{"compound": "ordered Cs0.5K1.5AuSb", "space_group": "#6", "method": "M06-HF", "calculated band gap [eV]": 5.62}
{"compound": "Rb2AcBiS4", "space_group": "#10", "system": "at 4 GPa", "method": "PBEsol", "calculated band gap [eV]": 1.98}
{"compound": "Al2Te3", "space_group": "#9", "experiment": "Al2Te3 (phase not stated): band gap = 2.4 eV", "method": "TPSSh", "calculated band gap [eV]": 2.17}
{"compound": "GaAl2BN4", "space_group": "#121", "method": "vdW-DF-C09", "calculated band gap [eV]": 3.10}
{"compound": "ordered Al1.5Ga0.5O3", "space_group": "#7", "system": "+2% uniaxial strain along [010]", "experiment": "Al1.5Ga0.5O3 (alloy, R-3c): band gap = 7.88 eV (film, XPS energy-loss onset)", "method": "HISS", "calculated band gap [eV]": 7.40}
{"compound": "ordered Mg0.75Cd0.25Te", "space_group": "#215", "system": "at 4 GPa", "experiment": "Mg0.75Cd0.25Te (alloy, F-43m): band gap = 2.8 eV (film)", "method": "r²SCAN", "calculated band gap [eV]": 2.65}
{"compound": "LaY3O4F4", "space_group": "I4mm", "method": "PBEsol", "calculated band gap [eV]": 4.69}
{"compound": "Zr4SiC2S", "space_group": "P-6m2", "method": "rSCAN", "calculated band gap [eV]": 0.00}
{"compound": "LiSr2AgO4", "space_group": "#123", "method": "HSE06", "calculated band gap [eV]": 2.34}
{"compound": "CsCl-type MnZn", "method": "PBEsol", "calculated band gap [eV]": 0.00}
{"compound": "InAlBP3", "space_group": "#8", "method": "HSE06", "calculated band gap [eV]": 1.30}
{"compound": "Rb2SnH6", "space_group": "P-3m1", "method": "PBEsol", "calculated band gap [eV]": 0.93}
{"compound": "Ta3Pt4Cu", "space_group": "#47", "method": "HSE06", "calculated band gap [eV]": 0.00}
{"compound": "AuSn2Sb", "space_group": "#12", "method": "PBEsol", "calculated band gap [eV]": 0.00}
{"compound": "ordered Zn0.4Cd0.6S0.2Se0.8", "space_group": "#44", "system": "+1.5% biaxial strain in the (001) plane, other dimensions held", "method": "M06", "remark": "doubtful: the k-mesh, or the interpolation on it, may be too coarse", "calculated band gap [eV]": 2.10}
{"compound": "Cu2HgBr2I2", "space_group": "#1", "method": "HSE03+SOC", "calculated band gap [eV]": 1.48}